Simulation summary

SevenNet-l3i5 (machine-learned potential) run on Ga3Al3As5Sb (space group #156) finished: VRH shear modulus G = 27.83 GPa, Hill-averaged Young's modulus = 72.11 GPa, elastic stiffness coefficient c11 = 98.64 GPa, elastic stiffness coefficient c12 = 38.53 GPa, elastic stiffness coefficient c13 = 36.98 GPa, elastic stiffness coefficient c33 = 106.8 GPa
Stillinger-Weber (force field) run on Hg4Zn4S5Se3 (space group Cm) finished: VRH shear modulus G = 25.70 GPa, Hill-averaged Young's modulus = 68.58 GPa, Hill-averaged Poisson ratio = 0.334, longitudinal sound speed in the polycrystalline material = 4.000 km s⁻¹, shear sound speed (polycrystalline) = 1.997 km s⁻¹, θD from the mean sound velocity = 232.8 K
GGA-PBEsol run on cubic RbCdF3 (space group #221) finished: VRH shear modulus G = 24.18 GPa, Hill-averaged Young's modulus = 64.24 GPa, elastic stiffness coefficient c11 = 116.8 GPa, elastic stiffness coefficient c12 = 35.11 GPa, elastic stiffness coefficient c44 = 16.78 GPa, maximum zone-centre phonon frequency ω_max of the modelled cell = 492.3 cm^-1 [observed: shear modulus 25.7 GPa (perovskite (cubic), 298 K, Hill average from single-crystal constants, ultrasonic pulse), C11 109.6 GPa, C12 37.3 GPa, C44 20.4 GPa]
MACE-MPA-0 (machine-learned potential) run on TaWMo2P4 (space group Pmm2) finished: VRH shear modulus G = 137.2 GPa, Hill-averaged Young's modulus = 346.4 GPa
MACE-MPA-0 (machine-learned potential) run on ordered In0.5Ga0.25Al0.25O (space group #162) finished: VRH shear modulus G = 64.44 GPa, Hill-averaged Young's modulus = 165.7 GPa, maximum zone-centre phonon frequency ω_max of the modelled cell = 582.8 cm^-1, energy relative to the P-3m1 ordering = -2.215 meV per atom
vdW-DF-C09 run on ZrS2 (space group #164) finished: VRH shear modulus G = 31.56 GPa, Hill-averaged Young's modulus = 76.57 GPa, elastic stiffness coefficient c11 = 143.2 GPa, elastic stiffness coefficient c12 = 29.25 GPa, elastic stiffness coefficient c13 = 12.51 GPa
MACE-MPA-0 (machine-learned potential) run on LuIn3 (space group Pm-3m) finished: VRH shear modulus G = 28.80 GPa, Hill-averaged Young's modulus = 73.62 GPa, elastic stiffness coefficient c11 = 84.08 GPa, elastic stiffness coefficient c12 = 40.96 GPa, elastic stiffness coefficient c44 = 34.95 GPa, Hill-averaged Poisson ratio = 0.278
MACE-MPA-0 (machine-learned potential) run on AlCNi3 (space group #221) finished: VRH shear modulus G = 67.18 GPa, Hill-averaged Young's modulus = 179.8 GPa, elastic stiffness coefficient c11 = 333.5 GPa, elastic stiffness coefficient c12 = 110.9 GPa, elastic stiffness coefficient c44 = 47.32 GPa
GGA-PBEsol run on antiperovskite Sc3BPb finished: VRH shear modulus G = 70.69 GPa, Hill-averaged Young's modulus = 166.0 GPa, elastic stiffness coefficient c11 = 199.6 GPa, elastic stiffness coefficient c12 = 27.60 GPa, elastic stiffness coefficient c44 = 61.98 GPa, Hill-averaged Poisson ratio = 0.174
PET-OMat-S (machine-learned potential) run on Fe3Zn (space group #221) finished: VRH shear modulus G = 48.38 GPa, Hill-averaged Young's modulus = 129.1 GPa, elastic stiffness coefficient c11 = 148.0 GPa, elastic stiffness coefficient c12 = 120.5 GPa, elastic stiffness coefficient c44 = 104.3 GPa, Hill-averaged Poisson ratio = 0.334
r²SCAN run on SnSi5 (space group #156) finished: VRH shear modulus G = 56.99 GPa, Hill-averaged Young's modulus = 139.1 GPa, elastic stiffness coefficient c11 = 164.1 GPa, elastic stiffness coefficient c12 = 43.90 GPa, elastic stiffness coefficient c13 = 37.40 GPa
PET-MAD-S 1.6 (machine-learned potential) run on ordered KMgP0.5Sb0.5 (space group #156) finished: VRH shear modulus G = 12.29 GPa, Hill-averaged Young's modulus = 31.32 GPa, elastic stiffness coefficient c11 = 60.01 GPa, elastic stiffness coefficient c12 = 21.82 GPa, elastic stiffness coefficient c13 = 5.97 GPa, elastic stiffness coefficient c33 = 34.02 GPa
PET-OMAD-S+D3(BJ) (machine-learned potential) run on Ge3Hf3N8 (space group #174) finished: VRH shear modulus G = 34.55 GPa, Hill-averaged Young's modulus = 95.24 GPa, elastic stiffness coefficient c11 = 162.1 GPa, elastic stiffness coefficient c12 = 120.3 GPa, elastic stiffness coefficient c13 = 83.81 GPa, elastic stiffness coefficient c33 = 287.2 GPa
GGA-PBEsol run on ordered In0.5Al0.5As0.5Sb0.5 (space group #25) finished: VRH shear modulus G = 27.15 GPa, Hill-averaged Young's modulus = 69.82 GPa
PET-MAD-S 1.6+D3(BJ) (machine-learned potential) run on BiSb3Se2Te4 (space group #6) finished: VRH shear modulus G = 17.20 GPa, Hill-averaged Young's modulus = 43.10 GPa, Hill-averaged Poisson ratio = 0.253
SevenNet-l3i5 (machine-learned potential) run on YTaO4 (space group Cmmm) finished: VRH shear modulus G = 72.29 GPa, Hill-averaged Young's modulus = 190.2 GPa, Hill-averaged Poisson ratio = 0.316, longitudinal sound speed in the polycrystalline material = 6.296 km s⁻¹, shear sound speed (polycrystalline) = 3.269 km s⁻¹, θD from the mean sound velocity = 455.7 K [observed: YTaO4 (P2/c): Young's modulus 182 GPa (film, nanoindentation)]
MACE-MPA-0 (machine-learned potential) run on YSc2In2N5 (space group #160) finished: VRH shear modulus G = 105.5 GPa, Hill-averaged Young's modulus = 261.9 GPa, elastic stiffness coefficient c11 = 324.4 GPa, elastic stiffness coefficient c12 = 98.89 GPa, elastic stiffness coefficient c13 = 83.48 GPa, elastic stiffness coefficient c33 = 339.8 GPa
PET-OMat-S (machine-learned potential) run on RuAgCu (space group #156) finished: VRH shear modulus G = 59.97 GPa, Hill-averaged Young's modulus = 160.2 GPa, elastic stiffness coefficient c11 = 290.4 GPa, elastic stiffness coefficient c12 = 139.1 GPa, elastic stiffness coefficient c13 = 93.65 GPa, elastic stiffness coefficient c33 = 241.7 GPa
SevenNet-l3i5 (machine-learned potential) run on BiGaO3 (space group Imma) finished: VRH shear modulus G = 57.19 GPa, Hill-averaged Young's modulus = 152.1 GPa, relative total energy (Pm-3m phase taken as zero) = -146.1 meV per atom, Hill-averaged Poisson ratio = 0.330, longitudinal sound speed in the polycrystalline material = 5.007 km s⁻¹, shear sound speed (polycrystalline) = 2.524 km s⁻¹
MACE-MPA-0 (machine-learned potential) run on TaC (space group #194), started as NiAs type finished: VRH shear modulus G = 162.2 GPa, Hill-averaged Young's modulus = 422.0 GPa, energy relative to the rock-salt phase = 289.6 meV per atom [observed: TaC (Fm-3m): shear modulus 216 GPa (room-temperature experiment of Brown et al. 1966), Young's modulus 560 GPa]
r²SCAN run on LaSc2AlN4 (space group #10), on the lattice of YSc2AlN4 finished: VRH shear modulus G = 112.2 GPa, Hill-averaged Young's modulus = 292.6 GPa, Hill-averaged Poisson ratio = 0.305, longitudinal sound speed in the polycrystalline material = 8.463 km s⁻¹, shear sound speed (polycrystalline) = 4.485 km s⁻¹
MACE-MPA-0 (machine-learned potential) run on CoPtCu6 (space group #187) finished: VRH shear modulus G = 51.18 GPa, Hill-averaged Young's modulus = 137.9 GPa, elastic stiffness coefficient c11 = 223.6 GPa, elastic stiffness coefficient c12 = 133.0 GPa, elastic stiffness coefficient c13 = 92.85 GPa, elastic stiffness coefficient c33 = 265.9 GPa
SevenNet-l3i5 (machine-learned potential) run on Sr2ZrRuO6 (space group P4/mmm) finished: VRH shear modulus G = 76.54 GPa, Hill-averaged Young's modulus = 199.1 GPa, elastic stiffness coefficient c11 = 270.7 GPa, elastic stiffness coefficient c12 = 153.2 GPa, elastic stiffness coefficient c13 = 90.59 GPa, elastic stiffness coefficient c33 = 291.5 GPa
PET-OMat-S (machine-learned potential) run on Fe3Co5 (space group Pmm2) finished: VRH shear modulus G = 139.4 GPa, Hill-averaged Young's modulus = 358.3 GPa, Hill-averaged Poisson ratio = 0.285, longitudinal sound speed in the polycrystalline material = 6.962 km s⁻¹, shear sound speed (polycrystalline) = 3.815 km s⁻¹, θD from the mean sound velocity = 587.4 K